{"compound": "TiPd3", "space_group": "No. 139", "system": "on the lattice of VPd3", "method": "AM05", "average DOS within approximately ±0.2 eV of the Fermi level [states/eV per atom]": 0.528, "average band velocity magnitude at E_F [10⁵ m/s]": 3.544}
{"compound": "Mn5Ni", "space_group": "P4/mmm", "method": "PBEsol", "remark": "doubtful", "average DOS within approximately ±0.2 eV of the Fermi level [states/eV per atom]": 1.377, "spin polarization near the Fermi level [%]": 14.50, "largest local magnetic moment (spin contribution) [Bohr magnetons]": 0.956}
{"compound": "Cs2MgIBr3", "space_group": "No. 71", "system": "at 1.5 GPa", "method": "PBEsol", "median optical excitation energy [eV]": 7.880}
{"compound": "Sc5Co", "space_group": "No. 12", "system": "+0.5% biaxial strain in the (001) plane", "method": "r2SCAN", "distance from cobalt to the furthest atom in its first coordination sphere [Å]": 2.809, "lattice strain Δd/d_0 of the (001) planes [%]": -0.411}
{"compound": "C10H16N4O4", "space_group": "No. 14", "system": "at 2 GPa", "method": "rVV10", "remark": "without LO-TO splitting", "highest Γ-point phonon frequency [cm-1]": 3133}
{"compound": "CS2", "space_group": "No. 136", "method": "TPSS", "remark": "doubtful", "reciprocal of the direction-averaged inverse hole effective mass [mₑ]": 0.978}
{"compound": "CF5NS2", "space_group": "No. 2", "system": "+2% biaxial strain in the (100) plane", "expt.": "unstrained CF5NS2 (P-1): volume = 15.72 Å³/atom (diffraction)", "method": "HSE06+D3", "atomic volume [Å3/atom]": 16}
{"compound": "Sn3CoNi12", "space_group": "No. 123", "method": "optPBE-vdW", "magnetic moment per atom [Bohr magnetons per atom]": 0.3}
{"compound": "Hf4PtPd", "space_group": "No. 123", "system": "-0.75% biaxial strain in the (001) plane", "method": "r2SCAN", "lattice strain Δd/d_0 of the (001) planes [%]": 1.091}
{"compound": "Ga2Al3BAs6", "space_group": "No. 8", "system": "-1.2% biaxial strain in the (010) plane", "method": "EV93", "theoretical bandgap [eV]": 0.8}
{"compound": "S", "space_group": "Pm-3m", "method": "WC", "average DOS within approximately ±0.2 eV of the Fermi level [states/eV per atom]": 0.443}
{"compound": "TaRh2", "space_group": "I41/amd", "method": "PET-OMat-S (machine-learned potential)", "heat of formation [eV per atom]": -0.6}